First-principles data

tetradecafluoropentacene (C2/m, #12)
functional: HSE06+D3
computed electronic band gap: 3.08 eV
experimental value: C22F14 (P21/c): band gap = 2.5 eV (film, 10 nm)

Mg3 S4 Zn1 (Pmn2<sub>1</sub>, #31)
functional: r2SCAN+rVV10
V/N: 21.7 Å³/atom

Co2 Fe1 Mn1 (P4/mmm, #123), (221) facet
functional: r2SCAN
surface formation energy: 2.71 J m-2

Ce3 Os1 Si1 (Fmmm, #69)
functional: r2SCAN
V/N: 22.9 Å³/atom

tetragonal Ruddlesden–Popper Ca<sub>3</sub>Mn<sub>2</sub>O<sub>7</sub>
functional: r2SCAN+DMFT at 600 K, paramagnetic
instantaneous local moment (DFT+DMFT): 3.053 μ_B
long-time local moment from DMFT: 2.85 μ_B
band gap of the paramagnetic state from DMFT: 2.1 eV
experimental value: Ca3Mn2O7 (Cmc21): band gap = 1.29 eV (polycrystal, 295 K, diffuse reflectance)

Cu1 Ga2 La1 Pd1 (P4/nmm, #129)
functional: r2SCAN
net magnetization: 0.00 μB per atom

TiGeTe (Immm)
functional: r2SCAN+rVV10
bulk modulus K: 87 GPa

Al1 Co1 Si1 (Pnma, #62)
functional: r2SCAN
V/N: 13.3 Å³/atom